DFT results

## C2S [P6₃mc]
DFT-PBEsol results
volume: 13.7 Å^3/atom
expt.: Ca2SiO4 (P21/c): volume 12.38 Å³/atom (diffraction)

## ordered TiS₁.₅Se₀.₅, 2D form
DFT-HSE06 results
remark: doubtful: this k-mesh is coarse for a metal
ionization potential: 5.90 eV

## Al₂B₂Sb₃P [P6̄m2]
DFT (LDA) results
formation enthalpy: 0.60 eV per atom

## NbHf₃S₈ [P4̄m2]
DFT-PBE results
formation enthalpy: -1.11 eV per atom